| compound | symmetry | case | measured | method | remark | result |
|---|---|---|---|---|---|---|
| ZnAsS3 | C2/m | +1% biaxial strain in the (001) plane | - | r2SCAN+D3(BJ) | - | lowest optical phonon frequency at Γ (imaginary shown as negative) 50.24 cm^-1 |
| Cl3 F1 Rb1 Sb1 | P1 | - | - | r2SCAN | doubtful | directional harmonic mean hole mass ⟨1/m$_h$*⟩⁻¹ 1.952 m₀ |
| Ba2 Hf1 S2 Te2 | I4/mmm | - | - | r2SCAN | - | directional harmonic mean hole mass ⟨1/m$_h$*⟩⁻¹ 0.344 m₀ |
| Fe3CoB2 | Fmm2 | - | - | r2SCAN | - | formation enthalpy -0.2 eV per atom |
| In1 Se2 Tl1 | R3m | - | In1 Se2 Tl1 (I4/mcm): volume 27.90 Å³/atom (diffraction) | PBEsol | - | average volume per atom 26 Å3/atom |
| Ag1 Ge1 Rh1 S4 | Imma | - | - | PET-OMAD-S (machine-learned potential) | - | formation enthalpy -0.5 eV per atom |
| Mo1 Sb2 Ti5 | P$\bar{4}$m2 | - | - | r2SCAN | - | formation enthalpy -0.4 eV per atom |
| LiAg2Si | Fm-3m | - | - | HSE06 | - | lowest optical phonon frequency at Γ (imaginary shown as negative) 98.11 cm^-1 |
| Ir2 Ta1 Ti5 | P$\bar{4}$m2 | - | - | HSE06 | doubtful: it includes the strain energy of another functional's geometry | formation enthalpy -0.6 eV per atom |
| Cu1 K1 Te1 | P$\bar{6}$m2 | - | - | PET-OMat-S (machine-learned potential) | - | formation enthalpy -0.6 eV per atom |
| Fe1 Nb1 V1 | Imma | (010) biaxial strain, ε = +2.4% | - | MS0 | - | DOS within ~0.2 eV of E$_F$ 0.883 states/eV per atom; spin polarisation of the electronic states near the Fermi level 5.62 %; largest atomic spin magnetic moment 1.097 μB |
| Ge1 Ni1 | P6$_3$/mmc | - | Ge1 Ni1 (Pnma): volume 13.40 Å³/atom (diffraction) | HSE06 | - | average volume per atom 14 Å3/atom |
| Cd1 Ga4 In1 | I$\bar{4}$m2 | - | - | HSE06 | - | average volume per atom 21 Å3/atom |
| Co1 Mn1 Ni4 | Pmm2 | - | - | r2SCAN | - | formation enthalpy -0.1 eV per atom |
| K6 O1 Te2 | P$\bar{3}$m1 | - | - | r2SCAN | - | theoretical band gap E$_g$ 2.0 eV |
| ZrSnSe2Te2 | P2/m | - | - | rVV10 | - | average volume per atom 30 Å3/atom |
| Al2 Ca2 S5 | Ima2 | - | - | r2SCAN | - | average volume per atom 21 Å3/atom |
| Al2 S4 Sr1 | I422 | (110) biaxial strain, ε = -0.8% | - | GW (G0W0 from r2SCAN) | - | theoretical band gap E$_g$ 5.7 eV |
| Cd1 Na1 S4 Sn1 Tl1 | I$\bar{4}$ | - | - | LDA | doubtful: it relaxed to a cell whose proportions differ from the given one's by over 8% | average volume per atom 24 Å3/atom |
| Au1 C4 Cu1 Rb2 | Pmmm | external pressure of 0.5 GPa | - | Hartree-Fock+SOC | without LO-TO splitting | highest Γ-point phonon frequency 2255 cm^-1 |
| Mg3 N2 | P6$_3$/mmc | (0001) biaxial strain, ε = -2.25% | - | SevenNet-0 (machine-learned potential) | - | lowest optical phonon frequency at Γ (imaginary shown as negative) 120.0 cm^-1 |
| Ga1 Li1 Sn1 | Fmmm | - | - | HSE06 | - | average volume per atom 22 Å3/atom |
| Ga3 In1 P1 Sb3 | P3m1 | - | - | r2SCAN+SOC | - | DOS within ~0.2 eV of E$_F$ 0.058 states/eV per atom |
| Hg3 Se4 Zn1 | Amm2 | - | - | HISS | - | average volume per atom 29 Å3/atom |
| Ca1 Mg1 S2 | P4/mmm | (001) biaxial strain, ε = +1.2% | - | HSE06 | - | unit-cell edge length a 3.920 Å; c-axis length 5.446 Å; D$_{calc}$ 2.550 g/cc; ⟨d$_{NN}$⟩ 2.723 Å; shortest S–neighbor distance in the first coordination shell 2.723 Å; longest S–X distance (X = first-shell neighbor) 2.772 Å |
| Bi1 Hg1 P1 Sn1 | I2$_1$2$_1$2$_1$ | - | - | r2SCAN | - | D$_{calc}$ 7.463 g/cc; ⟨d$_{NN}$⟩ 2.655 Å; unit-cell edge length a 6.086 Å; b-axis lattice constant 6.349 Å; c-axis length 12.88 Å; mean distance between the phosphorus site and the 4 closest atoms 2.584 Å |
| As1 Cu2 | P4/nmm | - | - | r2SCAN | - | formation enthalpy 0.0 eV per atom |
| Sc2S | P4/nmm | -0.75% biaxial strain in the (100) plane | - | PBEsol | - | lowest optical phonon frequency at Γ (imaginary shown as negative) 98.65 cm^-1 |
| C1 Hf1 N1 Nb1 | P$\bar{6}$m2 | - | - | BLYP | - | DOS within ~0.2 eV of E$_F$ 0.168 states/eV per atom |
| Cr1 Cu2 N1 Sc1 | P4/mmm | - | - | GAM | doubtful | highest zone-center phonon frequency of the computed cell 580.6 cm^-1 |
| Cs1 Ga1 Se2 | C2/c | external pressure of 0.5 GPa | - | r2SCAN50 | - | theoretical E$_g$ (direct) 6.087 eV |
| As1 Bi1 Mo1 | C2/m | - | - | LDA | - | formation enthalpy 0.2 eV per atom |